compound & space group & system & functional & remark & result & experiment \\
\hline
Se2Ti & - & 2D form, bilayer, one layer rotated by 180°, Se over deeper-lying Se & r²SCAN & - & density of states within about 0.2 eV of the Fermi level 0.265 states/eV per atom & - \\
O4ScTa & Cmmm & - & GGA-PBE & - & density 6.608 g/cm³; mean distance to the nearest neighbour 2.011 Å; lattice constant a 6.708 Å; lattice constant b 6.933 Å; lattice constant c 3.133 Å; mean distance from Ta to its 6 nearest neighbours 2.010 Å & - \\
K2NbO6Ta & Fm-3m & (1,1) superlattice & GW (G0W0 from PBEsol) & - & theoretical band gap 2.93 eV & KTa0.5Nb0.5O3 (alloy): band gap 3.6 eV \\
Zr2SeTe3 & P3m1 & - & LDA & doubtful: it includes the strain energy of another functional's geometry & formation energy -1.00 eV/atom & - \\
AsB4N2P & R3m & (1,1) superlattice & GGA-PBE & - & formation energy -0.04 eV/atom & - \\
O4TiZr & P2_12_12 & - & HSE & - & theoretical band gap 4.38 eV & O4TiZr (alloy, Pbcn): band gap 3.65 eV (diffuse reflectance at room temperature) \\
half-Heusler GeNiTi & - & - & GGA-PBE & - & formation energy -0.64 eV/atom & - \\
Sb2Se3 & - & sheet, two layers, parallel, Se over a deeper Se & optB88-vdW & - & electron affinity 5.20 eV & - \\
K2PtSeS & Pmmm & 1 + 1 superlattice & PET-MAD-S 1.6 (machine-learned potential) & - & shear modulus (Hill average) 19.98 GPa; Young's modulus (Hill average) 50.11 GPa; Poisson's ratio (Hill average) 0.254; longitudinal speed of sound in a polycrystal 3.491 km/s; transverse speed of sound in a polycrystal 2.005 km/s; elastic Debye temperature 224.7 K & - \\
CuAu-ordered AsGa2P & - & - & GFN1-xTB (tight binding) & - & volume 23.2 Å³/atom & - \\
GaSbSe2Te & - & 2D form & PBE+D3(BJ) & - & formation energy -0.21 eV/atom & - \\
Al4As4BiIn2P & P3m1 & (1,1) superlattice & PET-OMat-S (machine-learned potential) & - & shear modulus (Hill average) 26.91 GPa; Young's modulus (Hill average) 69.55 GPa; elastic constant C11 93.73 GPa; elastic constant C12 36.08 GPa; elastic constant C13 34.19 GPa; elastic constant C33 106.8 GPa & - \\
NbWSe2S2 & P-6m2 & 4 + 4 superlattice & r²SCAN & doubtful: it includes the strain energy of another functional's geometry & formation energy -0.86 eV/atom & - \\
CSeZr2 MAX phase & - & - & MACE-MPA-0 (machine-learned potential) & - & elastic constant C44 92.06 GPa; highest zone-centre vibration of the computed cell 454.3 cm⁻¹; Poisson's ratio (Hill average) 0.255; longitudinal speed of sound in a polycrystal 6.274 km/s; transverse speed of sound in a polycrystal 3.598 km/s; elastic Debye temperature 466.1 K & - \\
AlGaB4N6 & Pm & 2 + 2 superlattice & r²SCAN & - & mean distance from Al to its 4 nearest neighbours 1.798 Å; mean distance from Ga to its 4 nearest neighbours 1.849 Å & - \\
BiSbS3 & - & sheet, two layers, turned 180°, S over S & HSEsol & doubtful & electron affinity 5.32 eV & - \\